We ran r2SCAN+SOC on ordered Sn0.125Ge0.125Si0.75 (space group Pm) (shear strain of +2.25% between the [100] and [001] directions) and found that its energy relative to the unstrained cell is 1.598 meV/atom and its shear stress is 1.033 GPa.

We ran DFT-HSE06 on Mo4W3Nb2 (space group P-3m1) and found that its density of states within about 0.2 eV of the Fermi level is 0.310 states/eV per atom.

We ran DFT-PBEsol on HgAlTeI (space group P3m1) (remark: doubtful: it relaxed to a cell whose proportions differ from the given one's by over 8%) and found that its bulk modulus is 15 GPa.

We ran rVV10 on Sn2Hf2Te3S5 (space group P1) (remark: doubtful: it relaxed to a cell whose proportions differ from the given one's by over 8%) and found that its volume is 27.7 Å³ per atom.

We ran DFT-PBEsol on OsNb11 (space group Immm) (12 GPa) (remark: without LO-TO splitting) and found that its highest zone-center phonon frequency is 263 cm⁻¹.

When InGa5BAs7 (space group R3m) is calculated with mBEEF (remark: doubtful: it includes the strain energy of another functional's geometry), the formation energy is -0.25 eV per atom.

When HgZnCaF6 (space group Imm2) is calculated with DD-PBE0, the calculated smallest direct gap is 6.895 eV.

When Sb2O2S (space group P21/m) is calculated with SCAN+rVV10, the mean electron effective mass is 0.83 electron masses.

We ran DFT-r2SCAN on Cd2Ti3 (space group R-3m) and found that its density is 6.594 g/cm³, its mean distance to the nearest neighbour is 2.858 Å, its lattice constant a is 4.692 Å, its lattice constant c is 14.60 Å and its mean distance from the Cd site to its 14 nearest neighbours is 3.083 Å.

When ordered Cd0.8Hg0.2Te (space group R3m) (shear strain of +4.5% between the [11-20] and [0001] directions) is calculated with MS-B86bl, the calculated smallest direct gap is 0.277 eV. Experiment gives unstrained Cd0.8Hg0.2Te (alloy, F-43m) a band gap of 1.05 eV (300 K, optical transmission).

We ran PET-OMAD-S (machine-learned potential) on chalcopyrite zinc silicon nitride (remark: without LO-TO splitting) and found that its highest zone-center phonon frequency is 870 cm⁻¹.

When GaAl3As3Sb (space group Cm) (-1.5% biaxial strain in the (100) plane) is calculated with SevenNet-l3i5 (machine-learned potential), the volume is 24.7 Å³ per atom.

We ran DFT-r2SCAN on HfPd2Zn (space group P63/mmc) and found that its resistivity from phonons at 300 K (in the basal plane) is 17.11 μΩ cm, its resistivity from phonons at 300 K (along c) is 19.59 μΩ cm, its electron-phonon coupling constant λ is 0.355 and its electrons' mean free path at 300 K is 7.642 nm.

We ran GLLB-SC on 4H-zinc monosulfide (uniaxial strain ∥ [0001]: +1%, transverse dimensions constant) (remark: doubtful: the result may owe much to the strain of another method's geometry) and found that its calculated smallest direct gap is 3.452 eV. As measured, unstrained ZnS (4H, P63mc) has a band gap of 3.85 eV.

When MoTa7 (space group P4/mmm) is calculated with DFT-PBEsol, the resistivity at 300 K is 13.5 μΩ cm.

When ScBiO3 (space group Cc) (+3% biaxial strain in the (001) plane) is calculated with DFT-PBEsol, the longest distance from Bi to its first shell of neighbours is 2.521 Å and the strain normal to the (001) plane is -1.956 %.

We ran DFT (LDA) on Mg3RbCsSiAs4 (space group P2) and found that its volume is 26.0 Å³ per atom.

When ordered AlAs0.8Sb0.2 (space group I-4m2) (uniaxially strained by -0.5% along [001]) is calculated with DFT-PBEsol (remark: without LO-TO splitting), the highest zone-center phonon frequency is 373 cm⁻¹.

When SiWO5 (space group C2/c) is calculated with DFT-HSE06, the calculated band gap is 3.91 eV.

When Cd2Si2PSb3 (space group C2) is calculated with PBEsol0+SOC, the volume is 26.8 Å³ per atom.

When GaIn4P4As (space group I-4m2) is calculated with DFT-PBEsol, the volume is 24.8 Å³ per atom.

We ran r2SCAN+D4 on MgCaSi2N4 (space group I-4) (remark: doubtful) and found that its hole mass (harmonic mean over directions) is 1.887 m_e.

We ran MACE-MPA-0 (machine-learned potential) on Zn5Cd2Te7 (space group R3m) and found that its bulk modulus is 42 GPa.

We ran DFT-r2SCAN on CoCa2O3 (space group P-3m1) and found that its largest spin moment on one atom is 2.650 μB.